Computed values

| Compound | Symmetry | System | Functional | Result | observed |
|---|---|---|---|---|---|
| KIrSe2 | #160 | - | SevenNet-l3i5 (machine-learned potential) | volume per atom 23.9 Å³/atom | - |
| ordered RbCd0.5Zn0.5P | #187 | - | BEEF-vdW | K0 29 GPa | - |
| BaSr2MgAg2 | I4mm | - | SG4 | density of states N(E) averaged over approximately EF ± 0.4 eV 0.791 states/eV per atom; energy relative to the composition-weighted average of Ba3MgAg2 and Sr3MgAg2 in their P4/mmm forms 2.302 meV/atom | - |
| LiRuF6 | #149 | under biaxial strain of +1.2% in the (0001) plane | DFT-HSE06 | strain perpendicular to the (0001) plane -0.474 % | - |
| antiperovskite Sr3PbO | Pm-3m | +2% biaxial strain in the (110) plane | DFT-HSE06 | volume per atom 28.5 Å³/atom | unstrained Sr3PbO (Pm-3m): volume 27.32 Å³/atom (diffraction) |
| Cs5F4Cl | #12 | - | DFT-PBEsol | electron effective mass m* 0.41 mₑ | - |
| Ag9Au | #123 | - | PET-OMat-S (machine-learned potential) | K0 91 GPa | - |
| Rb2PdF5 | P4/mmm | +1.2% biaxial strain in the (100) plane | DFT-PBEsol | density of states N(E) averaged over approximately EF ± 0.2 eV 0.070 states/eV per atom; E_strain 1.331 meV/atom; half-trace of the in-plane stress tensor (compression negative) 0.895 GPa | - |